r2SCAN50 gives Li$_2$ZnSnTe$_4$ (No. 121) a computed band-gap energy of 3.41 eV. PET-OMat-S (machine-learned potential) gives Nb$_6$Cu$_3$Ag (No. 38) (biaxial ε$_∥$ = -1.5%, (010) plane) a lowest optical-branch frequency at the BZ center (negative for an imaginary mode) of 39.66 cm-1. PET-OMAD-S (machine-learned potential) gives PtAg2Au (P4/mmm) (remark: doubtful: the cell and its end members may not have kept one structure) a formation energy referenced to the Pm$\bar{3}$m phases of PtAg$_3$ and PtAu$_3$ of -25.83 meV atom⁻¹. DFT-PBEsol predicts that KLi$_2$P (No. 160) has a heat of formation of -0.53 eV/atom. DFT-PBEsol gives Sr2TiPtO6 (I4/m) a volume per atom of 11.9 Å³/atom. vdW-DF2 predicts that Ba$_3$GeN (No. 221) (keeping the Ba$_3$SnN lattice) has a DOS near E$_F$ (about ±0.2 eV) of 1.583 states/eV per atom. HISS predicts that LaYRhCu (No. 38) has a DOS near E$_F$ (about ±0.2 eV) of 0.521 states/eV per atom and an average Fermi velocity of 4.965 10⁵ m/s. DFT-HSE06 predicts that alpha-tantalum hemicarbide (biaxial ε$_∥$ = +1.6%, (11$\bar{2}$0) plane) has a lowest optical-branch frequency at the BZ center (negative for an imaginary mode) of 117.5 cm-1. DFT-PBEsol gives Ga$_2$S$_2$Te (No. 109) a single-crystal elastic constant C33 of 52.10 GPa, a single-crystal elastic constant C44 of 21.59 GPa, a ν$_H$ of 0.210, a polycrystalline longitudinal elastic wave velocity v$_l$ of 3.527 km s⁻¹, a transverse sound velocity v$_t$ of the polycrystalline aggregate of 2.138 km s⁻¹ and an elastic Debye temperature θ$_D$ of 240.2 K. DFT (LDA) predicts that GeSb2S2Te2 (R3m) has a lowest optical-branch frequency at the BZ center (negative for an imaginary mode) of 39.38 cm-1. DFT-PBEsol gives TaGeSi (No. 43) an EPC constant λ of 0.464 and a mean free path l$_e$ of conduction electrons at 300 K of 6.585 nm. DFT-PBEsol predicts that MgZn$_3$Se$_2$Te$_2$ (No. 156) has a hole effective mass (harmonic mean over directions) of 0.297 mₑ, a Hill-averaged shear modulus G$_H$ of 19.20 GPa, a VRH Young's modulus of 51.12 GPa, a single-crystal elastic constant C11 of 78.09 GPa and a single-crystal elastic constant C12 of 36.94 GPa. TM predicts that Ti2NbAu (P4/mmm) has a computed band-gap energy of 0.00 eV. DFT (LDA) predicts that SrCO3 (R32) has a volume per atom of 13.7 Å³/atom. Experiment gives SrCO3 (Pnma) a volume of 12.76 Å³/atom (diffraction). optPBE-vdW predicts that SrCu$_2$S$_2$ (No. 139) has a lowest optical-branch frequency at the BZ center (negative for an imaginary mode) of 64.63 cm-1. DFT-HSE06 gives Zn$_2$ZrO$_4$ (No. 74) (remark: without LO-TO splitting) a highest Γ-point phonon frequency of 677 cm-1. DFT-r2SCAN gives HgSbO$_2$I (No. 11) a computed direct band gap of 1.966 eV. rev-vdW-DF2 predicts that SrTiBr$_6$ (No. 166) has a single-crystal elastic constant C44 of 9.36 GPa. DFT-HSE06 gives YScIn$_2$N$_4$ (No. 160) (under uniaxial strain of -3% in the [0001] direction, other dimensions fixed) a computed direct band gap of 2.692 eV. DFT-r2SCAN predicts that Sr$_2$ZnO$_3$ (No. 62) has a lowest optical-branch frequency at the BZ center (negative for an imaginary mode) of 57.37 cm-1, a mean high-frequency relative permittivity of 3.774 and a static refractive index n(0) averaged over directions of 1.943. DFT-PBEsol predicts that BeCaSnSiP$_4$ (No. 82) has a lowest optical-branch frequency at the BZ center (negative for an imaginary mode) of 76.01 cm-1. DFT-PBEsol predicts that Ag2ZnO4 (I41/a) has a heat of formation of -0.40 eV/atom. vdW-DF-C09 gives MgHgO$_2$ (No. 166) a lowest optical-branch frequency at the BZ center (negative for an imaginary mode) of 121.4 cm-1. DFT-r2SCAN gives TiRh$_2$Ge$_2$ (No. 139) (biaxial ε$_∥$ = +1%, (001) plane) (remark: without LO-TO splitting) a highest Γ-point phonon frequency of 339 cm-1. DFT-HSE06 gives Ag$_4$SnSb (No. 123) (biaxial ε$_∥$ = +1%, (110) plane) a DOS near E$_F$ (about ±0.2 eV) of 0.348 states/eV per atom. r2SCAN+D3(BJ) predicts that sodium metaborate (No. 15) has a heat of formation of -2.36 eV/atom. Experiment gives NaBO2 (R-3c) a formation enthalpy of -975.7 kJ/mol (298 K). PET-OMat-S+D3(BJ) (machine-learned potential) predicts that MgCd$_6$SeTe$_6$ (No. 160) has a Hill-averaged shear modulus G$_H$ of 12.09 GPa, a VRH Young's modulus of 32.94 GPa, a single-crystal elastic constant C11 of 60.09 GPa, a single-crystal elastic constant C12 of 32.34 GPa, a single-crystal elastic constant C13 of 27.32 GPa and a single-crystal elastic constant C33 of 65.49 GPa. PET-OMat-S (machine-learned potential) predicts that WZrC$_2$ (No. 174) has a bulk modulus of 243 GPa. SCAN predicts that L21 ZrAu$_2$In has a volume per atom of 19.0 Å³/atom. In experiments on ZrAu2In (Fm-3m), the volume is 19.05 Å³/atom (diffraction). DFT-r2SCAN predicts that TaNbCu₃Al₃ (P4mm) has a computed band-gap energy of 0.00 eV. MS-B86bl predicts that Al5PBi2Sb2 (R3m) (remark: doubtful: the gap is so narrow that the bands may be inverted) has a hole effective mass (harmonic mean over directions) of 0.129 mₑ. SG4 predicts that ZrCu4ZnAl2 (P4/mmm) has a DOS near E$_F$ (about ±0.2 eV) of 0.324 states/eV per atom.